crystal	symmetry	system	theory	remark	result	observed
marcasite-type RuSb2	-	-	LDA	-	bulk modulus B_0 137 GPa	-
GeSi3O8	C2	-	PBE+D3	-	effective mass of electrons 0.60 mₑ	-
As3I3ScV	Pm	-	PBE+D3(BJ)	-	lattice parameter a 5.606 Å; cell length b 3.732 Å; cell length c 10.93 Å; density ρ 5.254 g cm⁻³; average distance from each atom to its closest neighbor 2.630 Å; lattice parameter β (conventional cell) 104.2 deg	-
LiPt2Ti	Fm-3m	-	GGA-PBE	-	V/N 14.6 A^3/atom	-
ordered AlSb0.25As0.75	P-43m	-	GGA-PBEsol	-	elastic modulus C44 46.45 GPa; Hill-averaged Poisson ratio 0.271; empirically estimated Vickers hardness 5.443 GPa; longitudinal wave velocity of the polycrystalline aggregate 5.450 km s⁻¹; polycrystalline shear wave velocity 3.056 km s⁻¹; θ_D^el 348.9 K	-
C3Ta2V	C2/c	applied [100]–[010] shear of +1.12%	PET-MAD-S 1.6 (machine-learned potential)	-	strain energy per atom 0.474 meV/atom; τ 1.413 GPa	-
Mg5ZnSe6	R3	-	LDA	-	direction-averaged hole mass m_h (harmonic mean) 0.419 mₑ	-
In2N7Sc5	I4/mmm	ε_biax = +1% in the (110) plane	GGA-PBE	-	lattice parameter a 3.234 Å; cell length c 32.56 Å; density ρ 5.389 g cm⁻³; average distance from each atom to its closest neighbor 2.256 Å; smallest first-neighbour distance of indium 2.268 Å; maximum distance from In to its first-shell neighbors 2.402 Å	-
ordered W0.5Mo0.5SeTe	P3m1	ε_biax = +1.5% in the (0001) plane	rev-vdW-DF2	-	out-of-plane strain normal to (0001) -0.685 %	-
MoO6Re	P4mm	-	GGA-PBEsol	-	elastic modulus C33 344.5 GPa; elastic modulus C44 63.86 GPa; Hill-averaged Poisson ratio 0.295; longitudinal wave velocity of the polycrystalline aggregate 7.851 km s⁻¹; polycrystalline shear wave velocity 4.231 km s⁻¹; θ_D^el 590.5 K	-
AuCl2Na	P4/mmm	-	WC	-	Voigt–Reuss–Hill shear modulus 6.91 GPa; Hill Young's modulus E_H 19.83 GPa; elastic modulus C11 58.86 GPa; elastic modulus C12 54.53 GPa; elastic modulus C13 36.22 GPa; elastic modulus C33 83.25 GPa	-
AuBr3Na	C2/m	applied [001]–[010] shear of +1.12%	HSE06	-	theoretical lowest direct bandgap 0.846 eV	-
simple cubic Sb	-	external pressure of 1 GPa	GGA-PBE	-	lattice parameter a 3.092 Å; density ρ 6.840 g cm⁻³; average distance from each atom to its closest neighbor 3.092 Å	Sb (Pm-3m) at ambient pressure: a = 3.16 Å (diffraction); Sb (metallic, hexagonal, R-3m) at ambient pressure: density 6.684 g/cm³
ordered Cd0.5Hg0.5Te	P3m1	P3m1 configuration, 12% heteroatomic pairs	Stillinger-Weber (force field)	-	V/N 33.8 A^3/atom	-
BiSbO4	P-4m2	-	vdW-DF-C09	doubtful: it includes the strain energy of another functional's geometry	formation energy -1.19 eV/atom	-
γ′-Fe3NPd	-	(001) biaxial strain, ε_∥ = +2.4%, ε_⊥ = 0	GGA-PBE	-	average distance from each atom to its closest neighbor 2.114 Å; smallest first-neighbour distance of nitrogen 1.929 Å; maximum distance from N to its first-shell neighbors 1.975 Å	-